Calculations on Ni12P5 (I4/m) with optB88-vdW//rev-vdW-DF2 (remark: not checked against measurements; has imaginary modes) yield an enthalpy of formation (from solid Ni and black phosphorus) of -0.43 eV per atom.
With DFT (r2SCAN), we obtain for NbN (niobium nitride) (P-6m2) an enthalpy of formation of -1.34 eV per atom. Measurements on NbN (phase not stated) find a formation enthalpy of -236.4 kJ/mol (298.15 K).
Calculations on HfP2 (hafnium diphosphide) (Pnma) with r2SCAN+rVV10//rev-vdW-DF2 (remark: not checked against measurements) yield an enthalpy of formation (from solid Hf and black phosphorus) of -1.04 eV per atom.
Calculations on MoC (molybdenum monocarbide) (P-6m2) with optB86b-vdW on r2SCAN geometries yield an enthalpy of formation (against diamond) of -0.23 eV per atom.
With r2SCAN+rVV10//rev-vdW-DF2 in VASP, we obtain for tetragonal tungsten disilicide an enthalpy of formation of -0.32 eV per atom. Experiment gives it a formation enthalpy of -93.5 kJ/mol (298 K).
With optB88-vdW//rev-vdW-DF2, we obtain for WCl2 (Cmce) (remark: not checked against measurements) an enthalpy of formation of -0.92 eV per atom. In the lab, it shows a formation enthalpy of -61 kcal/mol (298 K).
Calculations on Rh2Al5 (P6_3/mmc) with r2SCAN+rVV10//rev-vdW-DF2 yield an enthalpy of formation of -0.78 eV per atom.
With r2SCAN+rVV10//rev-vdW-DF2, we obtain for Pt2Al (Pnma) an enthalpy of formation of -0.89 eV per atom. As measured, Pt2Al (Pmma) has a formation enthalpy of -264 kJ/mol (quoted from the de Boer 1988 and Pretorius 1991 compilations).
Calculations on Co2Al9 (P2_1/c) with optB88-vdW//rev-vdW-DF2 yield an enthalpy of formation of -0.35 eV per atom. In the lab, Co2Al9 (P21/c) shows a formation enthalpy of -330 kJ/mol.
With optB88-vdW//rev-vdW-DF2, we obtain for Pt2B (P6_3/mmc) (remark: not checked against measurements) an enthalpy of formation of -0.15 eV per atom.
With rev-vdW-DF2, we obtain for Rh5Si3 (Pbam) an enthalpy of formation of -0.72 eV per atom.
With rev-vdW-DF2, we obtain for D8m pentavanadium trisilicide an enthalpy of formation of -0.56 eV per atom. When it is measured, the formation enthalpy is -472 kJ/mol (give or take 0.021).